Crystal & Space group & Case & Method & Remark & Result & experiment \\
\hline
In$_5$SiS$_4$ & I4/m & - & r2SCAN & - & formation energy -0.46 eV per atom & - \\
Mn3FeCo4 & P4/mmm & - & PBEsol+SOC & - & magnetic moment 2.10 μB per atom & - \\
Pt$_2$CuAl$_4$ & I4/mmm & with the lattice vectors of Co$_2$CuAl$_4$ & PET-OMat-S (machine-learned potential) & - & shear modulus (Hill average) 67.65 GPa; Young's modulus (Hill average) 182.8 GPa; elastic constant C11 284.4 GPa; elastic constant C12 135.0 GPa; elastic constant C13 182.3 GPa; elastic constant C33 277.1 GPa & - \\
powellite (calcium molybdate) & - & - & PBEsol & without LO-TO splitting & highest zone-center phonon 874 cm⁻¹ & highest zone-centre phonon 880 cm⁻¹ (scheelite, powder, Raman) \\
Ca2BiInS5 & Cmc21 & - & GAM & - & electron effective mass 0.33 electron masses & - \\
Zr$_2$AgAuZn$_4$ & Amm2 & - & SOGGA & - & volume 16.4 Å³ per atom & - \\
Rb$_2$GeBr$_4$ & I4/mmm & - & MS0 & - & hole mass (harmonic mean over directions) 0.161 m_e & - \\
LiTiRhGe & F-43m & on the lattice of LiHfRhGe & r2SCAN & - & elastic constant C44 84.59 GPa; Poisson's ratio (Hill average) 0.265; longitudinal speed of sound in a polycrystal 5.231 km/s; transverse speed of sound in a polycrystal 2.957 km/s; elastic Debye temperature 397.8 K & - \\
Ag3AsO4 & R3c & +0.5% uniaxial strain along [11-20] & HSE06 & - & computed band gap 1.29 eV & Ag3AsO4 (P-43n): optical gap 1.55 eV (from a Tauc plot for direct transitions, at an unstated temperature, by diffuse reflectance, on a powder) \\
C$_2$H$_4$O$_2$SSe & Pc & pressurized to 1.5 GPa & PET-OMat-S+D3(BJ) (machine-learned potential) & - & lowest optical phonon at the zone centre (negative if imaginary) 72.02 cm⁻¹ & - \\
carbon diselenide & P4$_2$/mnm & pressurized to 4 GPa & LDA & - & elastic constant C11 27.34 GPa; elastic constant C12 35.80 GPa; elastic constant C13 25.44 GPa; elastic constant C33 41.52 GPa; elastic constant C44 10.90 GPa & - \\
ordered Ba$_{0.5}$Sr$_{0.5}$Bi$_2$O$_6$ & C2/m & - & optPBE-vdW & doubtful & hole mass (harmonic mean over directions) 4.122 m_e & - \\
ordered Li$_2$HfSe$_{2.5}$S$_{0.5}$ & Pm & - & HSE06 & - & computed smallest direct gap 1.667 eV; median energy of the optical transitions 5.804 eV & - \\
HfNiSi$_2$ & Pmn2$_1$ & - & SevenNet-0 (machine-learned potential) & without LO-TO splitting & highest zone-center phonon 380 cm⁻¹ & - \\
Nb$_5$Ir$_4$Pd & P4/mmm & - & MS0 & - & density of states within about 0.2 eV of the Fermi level 0.785 states/eV per atom & - \\
KHgCl$_3$ & Pm-3m & - & PBEsol & - & bulk modulus 34 GPa & - \\